Pb2SiGe3 (P3m1), +3% biaxial strain in the (0001) plane
functional: PBE
average volume per atom: 30.5 Å3/atom

TiSi6C7 (R3m), -0.75% biaxial strain in the (0001) plane
functional: PBEsol
average volume per atom: 10.6 Å3/atom

9R metallic lithium (R-3m), +2% uniaxial strain along [0001]
functional: PBEsol
average volume per atom: 20.3 Å3/atom
measured: unstrained Li (R-3m): volume 21.06 Å³/atom (20 K, diffraction)

RhIrO4 (Cmmm)
functional: PBEsol
average volume per atom: 10.4 Å3/atom